DFT-HSE06 gives Ca6Te2Se3 (C2/m) a volume of 30.5 Å³/atom.
MACE-MPA-0 (machine-learned potential) gives D03 Mg$_3$Y (Fm$\bar{3}$m) a volume of 24.5 Å³/atom.
r2SCAN+D3(BJ) gives ScAs3Se4Te2 (Cm) an average distance from As to its 3 nearest neighbors of 2.603 Å.
DFT-PBEsol predicts that PbSiGe2 (C2/m) (on the lattice of SnSiGe2) has a frequency of the lowest Γ-point optical mode (negative values denote imaginary frequencies) of 23.21 1/cm.
DFT (LDA) gives TiSTe (C2/m) (remark: without LO-TO splitting) a highest-frequency Γ mode without LO–TO splitting of 367 1/cm.
r2SCAN+D3(BJ) gives Na2HgCl4 (Cmmm) a static dielectric constant κ of 6.3.
SCAN+rVV10 gives 1T-platinum(IV) sulfide (P$\bar{3}$m1) (at 6 GPa) a volume of 16.3 Å³/atom. When PtS2 (P-3m1) at ambient pressure is measured, the volume is 18.26 Å³/atom (diffraction).
SCAN+rVV10 predicts that OsInOCl4 (C2/m) has an E$_{form}$ of -0.90 eV/atom.